Computed values

HSE06@PBE gives PbFCl-type LaSF a theoretical band gap of 2.5 eV. When LaSF (P4/nmm) is measured, the optical gap is 2.8 eV (at an unstated temperature).